Simulation summary

revPBE predicts that fluorite-type nickel disilicide (uniaxial strain ∥ [001]: -3%) has a volume of 14 Å³/atom. Experimentally, unstrained NiSi2 (Fm-3m) has a volume of 13.17 Å³/atom (diffraction).
GGA-PBE gives Ba<sub>2</sub>Pd<sub>7</sub>Hg<sub>3</sub>O<sub>14</sub> (barium palladium mercury oxide) (C2/m) (uniaxial strain ∥ [001]: +1.2%) a volume of 15 Å³/atom. Experiment gives unstrained Ba2Pd7Hg3O14 (C2/m) a volume of 13.79 Å³/atom (diffraction).
PET-OMat-S (machine-learned potential) gives GeHf5N8 (I-4) (-1.5% biaxial strain in the (001) plane) a volume of 15 Å³/atom.
GGA-PBEsol predicts that Mo3CrN4 (P-6m2) (+1.6% biaxial strain in the (0001) plane) has a volume of 10 Å³/atom.
GGA-PBE gives HfZr<sub>2</sub>TiO<sub>8</sub> (hafnium zirconium titanium oxide) (Cm) a volume of 14 Å³/atom.
GGA-PBE predicts that cubic titanium monocarbide (biaxial ε<sub>∥</sub> = -0.75%, (001) plane) has a volume of 10 Å³/atom. In experiments on unstrained TiC (Fm-3m), the volume is 10.13 Å³/atom (diffraction).
MACE-MPA-0+D3(BJ) (machine-learned potential) gives Ge4 N8 Si1 Sn1 (Pm) (uniaxial strain ∥ [100]: -1.6%) a volume of 13 Å³/atom.
PET-OMAD-S (machine-learned potential) gives zinc phosphide (Zn<sub>3</sub>P<sub>2</sub>) (Pn-3m) (at a pressure of 4 GPa) a volume of 17 Å³/atom. In the lab, Zn3P2 (P42/nmc) at ambient pressure shows a volume of 18.59 Å³/atom (diffraction).
GGA-PBEsol gives InGa<sub>5</sub>Sc<sub>2</sub>N<sub>8</sub> (indium gallium scandium nitride) (P-42m) a volume of 13 Å³/atom.
GGA-PBEsol gives TaZrCN (P3m1) (-2.4% uniaxial strain along [1-100]) a volume of 12 Å³/atom.
DFT-LDA gives Fe<sub>3</sub>Co<sub>2</sub>Ni intermetallic (P-3m1) a volume of 11 Å³/atom.
GFN1-xTB (tight binding) predicts that Al1 As6 B5 (Amm2) has a volume of 17 Å³/atom.
PET-MAD-S 1.6 (machine-learned potential) gives ordered Hf<sub>0.4</sub>Ti<sub>0.6</sub>N (I4/mmm) (uniaxial strain ∥ [100]: +2.25%) a volume of 11 Å³/atom.
r²SCAN gives C1 Hf1 Si1 V1 (R3m) a volume of 14 Å³/atom.
GGA-PBE predicts that Ga<sub>2</sub>AlN<sub>3</sub> (gallium aluminum nitride) (Cc) has a volume of 11 Å³/atom.
vdW-DF2 gives LiFeP (lithium iron phosphide) (P4/nmm) a volume of 14 Å³/atom.
DFT-LDA gives ordered Cd<sub>0.2</sub>Hg<sub>0.8</sub>Te (Imm2) a volume of 34 Å³/atom.
r²SCAN gives NbTi3O8 (C2/m) a volume of 11 Å³/atom.
MACE-MPA-0 (machine-learned potential) predicts that tantalum(V) oxide (Ta<sub>2</sub>O<sub>5</sub>) (Pbam) (remark: doubtful: it relaxed to a cell whose proportions differ from the given one's by over 8%) has a volume of 17 Å³/atom. When Ta2O5 (Pmmm) is measured, the volume is 12.73 Å³/atom (diffraction).
MACE-MPA-0 (machine-learned potential) predicts that ordered Ti<sub>0.5</sub>Zr<sub>0.5</sub>C (R-3m) has a volume of 12 Å³/atom.
r²SCAN predicts that B27 titanium monosilicide (biaxial ε<sub>∥</sub> = +0.75%, (001) plane) has a volume of 15 Å³/atom.
WC predicts that In<sub>2</sub>GaAl<sub>2</sub>P<sub>5</sub> (indium gallium aluminum phosphide) (Cm) (biaxial ε<sub>∥</sub> = -1%, (010) plane) has a volume of 22 Å³/atom.
GGA-PBEsol gives HgB2CGe (Pmn21) a volume of 15 Å³/atom.
MACE-MPA-0 (machine-learned potential) gives PbMg<sub>4</sub>Se<sub>5</sub> (lead magnesium selenide) (Imm2) a volume of 29 Å³/atom.
r²SCAN gives Sr2AlTaO6 (P4/mmm) (at 4 GPa) a volume of 12 Å³/atom.
MACE-MPA-0 (machine-learned potential) gives C5 Ge5 Si1 Sn1 (Pm) (uniaxial strain ∥ [010]: -1%) a volume of 14 Å³/atom.
EAM (force field) predicts that Co4Pd3Ni (Amm2) (-1% biaxial strain in the (001) plane) has a volume of 13 Å³/atom.
MS2 gives TiPb<sub>2</sub>NbO<sub>6</sub> (titanium lead niobium oxide) (Pmm2) a volume of 13 Å³/atom.
SevenNet-l3i5 (machine-learned potential) predicts that MoAl<sub>2</sub> intermetallic (I4<sub>1</sub>/amd) (at a pressure of 2 GPa) has a volume of 15 Å³/atom.
DFT-LDA gives Ba<sub>3</sub>ZrHf<sub>2</sub>O<sub>9</sub> (barium zirconium hafnium oxide) (P4/mmm) a volume of 14 Å³/atom.
GGA-PBEsol gives Y<sub>4</sub>PdGe<sub>8</sub> (yttrium palladium germanide) (Pmm2) (at a pressure of 5 GPa) a volume of 19 Å³/atom.
PET-MAD-S 1.6 (machine-learned potential) gives ZrWTe<sub>8</sub> (zirconium tungsten telluride) (P422) (biaxial ε<sub>∥</sub> = +3.6%, (001) plane) a volume of 33 Å³/atom.